Calculated properties

Compound & Symmetry & System & Theory & Remark & Result & measured \\
\hline
AsI3 & - & sheet, +2% biaxial strain in its plane & r2SCAN meta-GGA & - & computed smallest direct gap 2.530 eV & - \\
hafnium monosilicide & Pm3̄m, No. 221 & - & r2SCAN meta-GGA & doubtful: it includes the strain energy of another functional's geometry & formation energy -0.19 eV per atom & HfSi (Pnma): formation enthalpy = -142.26 kJ/mol \\
β-magnesium hydride & Pa3̄, No. 205 & - & DFT-LDA & doubtful: it includes the strain energy of another functional's geometry & energy relative to the rutile structure 17.44 meV/atom & - \\
S5 Ta1 V1 & Pmm2, No. 25 & under 3 GPa pressure & GGA-PBE & doubtful & density of states within about 0.4 eV of the Fermi level 0.580 states/eV per atom; spin polarisation near the Fermi level 35.35 %; largest spin moment on one atom 1.216 μB & - \\
SnGe3Se3Te & Pm & - & DFT-LDA & doubtful: it includes the strain energy of another functional's geometry & formation energy -0.19 eV per atom & - \\
Ag5 Cu1 Sn2 & Pm, No. 6 & under uniaxial strain of -1% in the [001] direction & GGA-PBEsol & - & density of states within about 0.2 eV of the Fermi level 0.263 states/eV per atom & - \\
Br3 Hg1 K1 & R3̄c, No. 167 & - & PET-OMat-S (machine-learned potential) & - & lowest optical phonon at the zone centre (negative if imaginary) -58.79 cm⁻¹ & - \\
Hf2 N8 Ti3 Zr3 & P2/m, No. 10 & - & SevenNet-l3i5 (machine-learned potential) & without LO-TO splitting & highest zone-center phonon frequency 552 cm⁻¹ & - \\
α-quartz-type gallium arsenate & - & - & GGA-PBE & - & volume 14.7 Å³ per atom & volume = 13.61 Å³/atom (173 K, diffraction) \\
Al1 F6 Li1 Zn1 & P312, No. 149 & - & GW (G₀W₀@PBEsol) & - & computed smallest direct gap 10.33 eV & - \\
HfAgGa2 & P4/mmm & -1.5% biaxial strain in the (001) plane & GGA-PBE & doubtful & energy relative to the unstrained cell 4.861 meV/atom & - \\
C1 N4 Nb3 Zr2 & Immm, No. 71 & (001)-plane biaxial strain: -2% & GGA-PBE & - & longest distance from Zr to its first shell of neighbours 2.266 Å; strain normal to the (001) plane 2.134 % & - \\
Nb1 O6 Sb1 Sn2 & Amm2, No. 38 & - & rev-vdW-DF2 & - & hole mass (harmonic mean over directions) 0.604 m_e & - \\
Ga2Al2SbAs3 & Amm2 & +1.5% uniaxial strain along [010] & GGA-PBEsol & - & volume 24.4 Å³ per atom & - \\
Bi2 Rh1 & P2₁/c, No. 14 & (001)-plane biaxial strain: -3% & r2SCAN meta-GGA & - & computed band gap 0.00 eV & unstrained Bi2 Rh1 (phase not stated): band gap = 0 eV (a metal, no gap) \\
Hf1 O6 Sr2 Ti1 & P4/mmm, No. 123 & under 6 GPa pressure & GGA-PBE & - & change in volume -3.330 % & - \\
As1 Ga3 N2 & P3m1, No. 156 & (0001)-plane biaxial strain: +0.5% & DFT-LDA & - & density of states within about 0.2 eV of the Fermi level 0.106 states/eV per atom & - \\
Al6 Ir2 Pt1 & Pmmm, No. 47 & - & GGA-PBEsol & - & volume 17.0 Å³ per atom & - \\
Ca1 O4 Pb1 V1 & I4mm, No. 107 & - & revTPSS & - & density of states within about 0.2 eV of the Fermi level 0.261 states/eV per atom; spin polarisation near the Fermi level 85.14 %; largest spin moment on one atom 0.905 μB & - \\
La1 Li1 Nb1 O6 Ti1 & F4̄3m, No. 216 & - & SevenNet-0 (machine-learned potential) & without LO-TO splitting & highest zone-center phonon frequency 765 cm⁻¹ & - \\
HfSn2SiO8 & P3m1 & - & AM05 & - & computed smallest direct gap 2.892 eV & - \\
Hf1 O4 Sn1 & Cmmm, No. 65 & (001)-plane biaxial strain: +3% & GGA-PBEsol & - & energy relative to the unstrained cell 21.86 meV/atom; mean in-plane stress, positive in tension 9.381 GPa & - \\
2H-tungsten diselenide & P6₃/mmc, No. 194 & (0001)-plane biaxial strain: +1% & PBE+D3(BJ) & - & lattice constant a 3.313 Å; lattice constant c 12.74 Å; density 9.370 g/cm³; mean distance to the nearest neighbour 2.542 Å; shortest distance from Se to its first shell of neighbours 2.542 Å; longest distance from Se to its first shell of neighbours 2.542 Å & unstrained WSe2 (2H hexagonal, P63/mmc): a = 3.287, c = 12.983 Å (powder, 300 K, synchrotron XRD); unstrained WSe2 (hexagonal, P63/mmc): density = 9 g/cm³ \\
Cl2 N2 Nb1 W1 & Cm, No. 8 & (100)-plane biaxial strain: +2.4% & PBE+D3(BJ) & - & longest distance from W to its first shell of neighbours 1.988 Å; strain normal to the (100) plane 0.220 % & - \\
In1 N4 Sc1 Y2 & I4̄m2, No. 119 & - & MS2 & - & hole mass (harmonic mean over directions) 0.511 m_e & - \\
Ba1 Gd1 & Pm3̄m, No. 221 & (001)-plane biaxial strain: +1% & GGA-PBE & - & net magnetic moment 3.85 μB per atom & - \\
C1 Hf1 N3 Ti3 & R3m, No. 160 & (0001)-plane biaxial strain: +1% & GFN1-xTB (tight binding) & - & volume 9.9 Å³ per atom & - \\
C1 N1 Ni8 & P4/mmm, No. 123 & non-spin-polarized & DFT-LDA & - & density of states within about 0.2 eV of the Fermi level 1.704 states/eV per atom & - \\
TiSiC2 & P63mc & - & PET-OMat-S (machine-learned potential) & - & shear modulus (Hill average) 75.00 GPa; Young's modulus (Hill average) 196.6 GPa; elastic constant C11 317.1 GPa; elastic constant C12 108.7 GPa; elastic constant C13 90.87 GPa; elastic constant C33 342.6 GPa & - \\
molybdenum disulfide & - & two-dimensional crystal, isotropic in-plane strain of +1% & MACE-MPA-0+D3(BJ) (machine-learned potential) & - & energy relative to the unstrained cell 3.658 meV/atom; mean in-plane stress, positive in tension 1.950 N/m & - \\
La2 Na1 O6 V1 & C2/m, No. 12 & - & PBE+U & - & lattice constant a 12.42 Å; lattice constant b 5.679 Å; lattice constant c 8.658 Å; β of the conventional cell 104.6 ° & - \\
Cd6 S2 Se3 Te1 & P31m, No. 157 & - & HSE06@PBE & - & computed smallest direct gap 1.655 eV & - \\